Simulation summary

BEEF-vdW gives Y₄Pb₅Ge (space group C2/m, monoclinic) (remark: doubtful: it includes the strain energy of another functional's geometry) a formation energy from the elements of -0.3 eV/atom.
LDA predicts that Ca₃CuN₂O (space group P4/mmm, tetragonal) has a V/N of 14 A^3/atom.
HSEsol predicts that Mo₃WO₁₂ (space group Cm, monoclinic) (+3% isotropic strain within the (001) plane) has a calculated Eg^dir of 3.382 eV.
PBEsol gives CdO (space group Fm-3m) (-1% biaxial strain in the (110) plane) a V/N of 13 A^3/atom. When unstrained CdO (Fm-3m) is measured, the volume is 12.95 Å³/atom (diffraction).